Ag$_2$GeMgSe$_4$ (space group No. 82), sodium on the silver site (site 2 of 2), site fraction 1/8 / HSE12 / calculated largest spacing between adjacent energy levels near the Fermi level: 2.088 eV / calculated electronic gap between occupied and empty levels: 2.088 eV
Cd$_5$Te$_7$Zn$_2$ (space group No. 160), neutral tellurium antisite on the cadmium site (site 1 of 5), 42 atoms per supercell / HISS / calculated largest spacing between adjacent energy levels near the Fermi level: 1.600 eV / calculated electronic gap between occupied and empty levels: 1.600 eV
SmSeO3Cl (space group #62) / HSE06 (remark: doubtful) / calculated largest spacing between adjacent energy levels near the Fermi level: 3.852 eV
Br$_6$LaNaSr (space group No. 143), neutral interstitial hydrogen, 27 atoms per supercell / r2SCAN (remark: doubtful: two programs disagree under PBEsol) / calculated largest spacing between adjacent energy levels near the Fermi level: 2.026 eV
KCuTe (space group P63/mmc), Pb substituting for Cu, 1 in 8 / HSE06 / calculated largest spacing between adjacent energy levels near the Fermi level: 0.733 eV / calculated electronic gap between occupied and empty levels: 0.000 eV
AgO$_5$PZr (space group No. 15), germanium on the phosphorus site, site fraction 1/4 / HSE06 / calculated largest spacing between adjacent energy levels near the Fermi level: 2.951 eV / calculated electronic gap between occupied and empty levels: 1.443 eV / total magnetic moment per cell: 1 Bohr magnetons / maximum local spin moment: 0.429 Bohr magnetons
pyrite-type GeN$_2$, tungsten on the germanium site, site fraction 1/8 / DD-PBE0 / calculated largest spacing between adjacent energy levels near the Fermi level: 1.172 eV / calculated electronic gap between occupied and empty levels: 1.172 eV / total magnetic moment per cell: 2 Bohr magnetons / maximum local spin moment: 1.083 Bohr magnetons
GaAl5As5Sb (space group Pm), Se substituting for As (site 5 of 5), 1 in 20 / HSE06 / calculated largest spacing between adjacent energy levels near the Fermi level: 1.300 eV / calculated electronic gap between occupied and empty levels: 0.000 eV
CaMg$_2$N$_2$ (space group No. 164) / vdW-DF-cx / calculated largest spacing between adjacent energy levels near the Fermi level: 2.223 eV / calculated electronic gap between occupied and empty levels: 2.223 eV [measured: band gap 3.2 eV (trigonal P-3m1, powder, 300 K, diffuse reflectance)]
Gd2Ge2O7 (space group C2/m), N substituting for O (site 3 of 3), 1 in 21 / HSE06 (remark: doubtful) / calculated largest spacing between adjacent energy levels near the Fermi level: 3.110 eV
La2S2Po (space group P-3m1), Bi substituting for Po, 1 in 6 / r2SCAN0 (remark: doubtful: a hybrid seldom loses a moment, so this one has probably kept a false state from its start) / calculated largest spacing between adjacent energy levels near the Fermi level: 1.910 eV / calculated electronic gap between occupied and empty levels: 0.000 eV / total magnetic moment per cell: 0.000 Bohr magnetons / maximum local spin moment: 0.000 Bohr magnetons
Ge$_2$N$_4$Zr (space group No. 9) / r2SCAN+D3(BJ) / calculated largest spacing between adjacent energy levels near the Fermi level: 1.925 eV / calculated electronic gap between occupied and empty levels: 1.925 eV